Calculated properties

| formula | space group | system | theory | remark | result | lab value |
|---|---|---|---|---|---|---|
| CsCaP | P4/nmm | +1% biaxial strain in the (001) plane | HSE06 | - | calculated min. direct gap 2.628 eV | - |
| LaPdCuZn | R3m | -1.2% (11-20) biaxial strain | r²SCAN+D3(BJ)-ATM+SOC | - | atomic volume 19.5 Å^3/atom | - |
| In4P3Sb | Pmm2 | - | MGGAC | - | effective mass of electrons 0.11 m_e | - |
| L10 TiAl | - | -1% uniaxial deformation along [001] | HISS | - | mean density of states in a window of roughly ±0.2 eV centred on E_F 0.497 states/eV per atom; ⟨v_F⟩ 5.981 10⁵ m/s; strain-induced change in total energy 1.029 meV atom⁻¹; uniaxial normal stress (compression negative) -1.565 GPa | - |
| ScAgCuGa | F-43m | - | PBEsol | - | single-crystal elastic constant C44 48.03 GPa; Poisson's ratio (Voigt–Reuss–Hill average) 0.392 | - |
| MnGeO3 | Pmma | - | HLE17 | not the ground state | largest on-site spin moment 4.613 μ_B | MnGeO3 (orthopyroxene (enstatite type), Pbca): ordered moment 4.04 μB (for Mn, 4.2 K, second Mn sublattice, neutron diffraction) |
| CaHgI2 | R-3m | biaxially strained by +4.5% in the (11-20) plane, cell otherwise fixed | HSE06 | - | calculated min. direct gap 4.292 eV | - |
| PdNi2Ga | P4/mmm | -0.8% (110) biaxial strain | PET-OMat-S (machine-learned potential) | - | strain-induced change in total energy 1.426 meV atom⁻¹; average in-plane normal stress (+ tensile, − compressive) -2.244 GPa | - |
| Rh3Sn | I4/mmm | -2% (100) biaxial strain | r2SCAN | - | mean density of states in a window of roughly ±0.2 eV centred on E_F 1.282 states/eV per atom; ⟨v_F⟩ 2.112 10⁵ m/s; strain-induced change in total energy 12.30 meV atom⁻¹; average in-plane normal stress (+ tensile, − compressive) -6.747 GPa | - |
| YGaGe2 | P4/mmm | - | MS-B86bl | - | atomic volume 19.5 Å^3/atom | - |
| Ga2AlNP2 | I-4m2 | - | r2SCAN | - | enthalpy of formation -0.44 eV atom⁻¹ | - |
| In3Ga2P4Sb | R3m | - | PBEsol | - | arithmetic mean of the Voigt and Reuss shear moduli 31.88 GPa; Young's modulus E in the Hill approximation 81.95 GPa; single-crystal elastic constant C11 110.7 GPa; single-crystal elastic constant C12 39.44 GPa; single-crystal elastic constant C13 35.47 GPa; single-crystal elastic constant C33 131.7 GPa | - |
| WZrS2Se2 | P3m1 | - | BEEF-vdW | - | mean density of states in a window of roughly ±0.2 eV centred on E_F 0.273 states/eV per atom | - |
| GeTl2Se2O8 | R-3m | - | r2SCAN | - | enthalpy of formation -0.82 eV atom⁻¹ | - |
| ZrTi3Si4 | Pm | - | rMS-RPBEl | - | enthalpy of formation -0.77 eV atom⁻¹ | - |
| SrPb2SiCl2 | Immm | - | rVV10 | - | enthalpy of formation -0.97 eV atom⁻¹ | - |
| Cd6STe5 | C222 | - | r²SCAN+rVV10 | - | enthalpy of formation -0.55 eV atom⁻¹ | - |
| η-Mn3N2 | I4/mmm | -1.5% biaxial strain in the (001) plane | HSE06 | - | mean density of states in a window of roughly ±0.4 eV centred on E_F 0.158 states/eV per atom; highest phonon frequency at q = 0 for the cell used in the calculation 634.1 1/cm; largest on-site spin moment 3.900 μ_B; strain-induced change in total energy 5.226 meV atom⁻¹; average in-plane normal stress (+ tensile, − compressive) -4.501 GPa | unstrained Mn3N2 (I4/mmm): ordered moment 3.4 μB (for Mn, 11 K, neutron powder diffraction) |
| CsK2TlCl4 | P2/m | +0.8% biaxial strain in the (001) plane | PBEsol | - | atomic volume 33.5 Å^3/atom | - |
| In3SbS3 | Cm | - | HSE06 | - | enthalpy of formation -0.48 eV atom⁻¹ | - |
| Rb2LaBiTe3S | Pm | - | r2SCAN | - | hole effective mass (harmonic mean over directions) 0.923 m_e; highest phonon frequency at q = 0 for the cell used in the calculation 211.8 1/cm; ΔH_mix relative to Rb2LaBiTe4 (P2/m) and Rb2LaBiS4 (P2/m) 7.154 meV atom⁻¹ | - |
| MgMoTeO6 | P312 | - | mBEEF | - | atomic volume 11.9 Å^3/atom | MgMoTeO6 (P21212): volume 13.12 Å³/atom (296 K, diffraction) |
| NiPt2Au9 | C2/m | +3% (001) biaxial strain | MS-B86bl | - | mean density of states in a window of roughly ±0.4 eV centred on E_F 0.589 states/eV per atom | - |
| AgCu2 | Immm | - | PBEsol | - | mean density of states in a window of roughly ±0.2 eV centred on E_F 0.276 states/eV per atom; ⟨v_F⟩ 10.59 10⁵ m/s; intraband plasma frequency ω_p (isotropic average) 8.614 eV; product of resistivity and electron mean free path, averaged over directions 7.538 10⁻¹⁶ Ω m² | - |
| Rb2MnI5Br | I4mm | - | MS-PBEl | - | largest on-site spin moment 3.368 μ_B | - |
| TlSiS3 | P-31m | - | HSE06+D3(BJ) | - | calculated min. direct gap 1.792 eV | - |
| Sc2Ir3Zn | P-3m1 | - | PET-OMat-S (machine-learned potential) | - | arithmetic mean of the Voigt and Reuss shear moduli 54.65 GPa; Young's modulus E in the Hill approximation 147.7 GPa; single-crystal elastic constant C11 257.2 GPa; single-crystal elastic constant C12 125.3 GPa; single-crystal elastic constant C13 112.0 GPa; single-crystal elastic constant C33 275.8 GPa | - |
| KLiBeTe2 | P3m1 | - | r2SCAN | - | static dielectric constant 9.8 | - |
| MgCu4P2 | P42/mnm | -2.4% biaxial strain in the (001) plane | SevenNet-0 (machine-learned potential) | - | strain-induced change in total energy 6.391 meV atom⁻¹; average in-plane normal stress (+ tensile, − compressive) -3.190 GPa | - |
| Hf2SnN | R-3m | - | PET-MAD-S 1.6 (machine-learned potential) | - | compression modulus 134 GPa | - |
| K2RhO2F | P-3m1 | - | r2SCAN | without LO-TO splitting | maximum zone-center phonon frequency (no LO-TO splitting) 516 1/cm | - |
| SrMg4SO4 | C2/m | - | PBEsol | - | θ_D^el 429.3 K | - |